{"formula": "B2 ruthenium monoaluminide", "xc": "DFT-PBE", "mean atomic volume [Å3/atom]": 14, "lab value": "volume 13.39 Å³/atom (diffraction)"}
{"formula": "HfSiC2", "sg": "P3m1, No. 156", "case": "+2% uniaxial strain along [1-100]", "xc": "rSCAN", "mean atomic volume [Å3/atom]": 13}
{"formula": "magnesium monoxide", "xc": "DFT-PBE", "mean atomic volume [Å3/atom]": 10, "lab value": "volume 9.35 Å³/atom (300 K, diffraction)"}
{"formula": "L10 CuNi", "xc": "DFT-PBEsol", "mean atomic volume [Å3/atom]": 11}
{"formula": "Li3As", "sg": "P63/mmc", "case": "+3% uniaxial strain along [0001]", "xc": "DFT-PBEsol", "mean atomic volume [Å3/atom]": 16, "lab value": "unstrained Li3As (P63/mmc): volume 16.27 Å³/atom (diffraction)"}
{"formula": "tungsten ruthenium nitride (WRuN)", "sg": "P4/nmm, No. 129", "xc": "PET-OMat-S (machine-learned potential)", "mean atomic volume [Å3/atom]": 12}
{"formula": "shandite-type In2Ni3S2", "xc": "MACE-MPA-0 (machine-learned potential)", "mean atomic volume [Å3/atom]": 17}
{"formula": "HfGeN2", "sg": "P-6m2", "xc": "DFT-r2SCAN", "mean atomic volume [Å3/atom]": 13}
{"formula": "defect chalcopyrite ZnGa2Te4", "sg": "I-4", "xc": "PET-OMAD-S (machine-learned potential)", "mean atomic volume [Å3/atom]": 30}
{"formula": "CaF2-type cobalt disilicide", "case": "at 15 GPa", "xc": "DFT-PBEsol", "mean atomic volume [Å3/atom]": 12, "lab value": "CoSi2 (Fm-3m) at ambient pressure: volume 12.87 Å³/atom (diffraction)"}
{"formula": "SnSiC2", "sg": "P-4m2, No. 115", "xc": "PET-OMAD-S (machine-learned potential)", "mean atomic volume [Å3/atom]": 13}
{"formula": "PbZnS2", "sg": "P-4m2", "xc": "DFT-r2SCAN", "mean atomic volume [Å3/atom]": 26}
{"formula": "titanium platinum silicide (TiPtSi)", "sg": "F-43m, No. 216", "xc": "DFT-PBEsol", "mean atomic volume [Å3/atom]": 17}
{"formula": "Al", "sg": "Fm-3m", "case": "+2% uniaxial strain along [001]", "xc": "DFT-PBE", "mean atomic volume [Å3/atom]": 17, "lab value": "unstrained Al (Fm-3m): volume 16.60 Å³/atom (diffraction)"}
{"formula": "CuAu-ordered InGaP2", "sg": "P-4m2", "case": "+1% biaxial strain in the (001) plane", "xc": "GFN1-xTB (tight binding)", "mean atomic volume [Å3/atom]": 24}
{"formula": "wurtzite AlN", "sg": "P63mc", "case": "+1% biaxial strain in the (0001) plane", "xc": "PBE+D4", "mean atomic volume [Å3/atom]": 11, "lab value": "unstrained AlN (P63mc): volume 10.43 Å³/atom (diffraction)"}
{"formula": "B2 CuSc", "xc": "DFT (LDA)", "mean atomic volume [Å3/atom]": 16, "lab value": "volume 17.26 Å³/atom (diffraction)"}
{"formula": "rhombohedral Al4C3", "sg": "R-3m", "case": "-1% biaxial strain in the (0001) plane", "xc": "DFT-PBE", "mean atomic volume [Å3/atom]": 11, "lab value": "unstrained Al4C3 (R-3m): volume 11.42 Å³/atom (diffraction)"}
{"formula": "In3BP4", "sg": "P-43m", "xc": "PET-OMAD-S (machine-learned potential)", "mean atomic volume [Å3/atom]": 21}
{"formula": "famatinite Cu3SbS4", "sg": "I-42m, No. 121", "case": "at 4 GPa", "xc": "DFT-r2SCAN", "mean atomic volume [Å3/atom]": 18, "lab value": "Cu3SbS4 (I-42m) at ambient pressure: volume 19.55 Å³/atom (diffraction)"}
{"formula": "layered LiCoO2", "sg": "R-3m", "case": "-3% biaxial strain in the (10-10) plane", "xc": "WC", "mean atomic volume [Å3/atom]": 8, "lab value": "unstrained LiCoO2 (R-3m): volume 8.06 Å³/atom (diffraction)"}
{"formula": "Pd-Rh compound PdRh3", "sg": "Pm-3m, No. 221", "xc": "DFT-PBEsol", "mean atomic volume [Å3/atom]": 14}
{"formula": "WC-type molybdenum monophosphide", "case": "-0.75% uniaxial strain along [1-100]", "xc": "DFT (LDA)", "mean atomic volume [Å3/atom]": 14, "lab value": "unstrained MoP (P-6m2): volume 14.35 Å³/atom (diffraction)"}
{"formula": "zinc-blende CdTe", "sg": "F-43m", "case": "+1% biaxial strain in the (001) plane", "xc": "DFT-PBEsol", "mean atomic volume [Å3/atom]": 34, "lab value": "unstrained CdTe (F-43m): volume 34.01 Å³/atom (diffraction)"}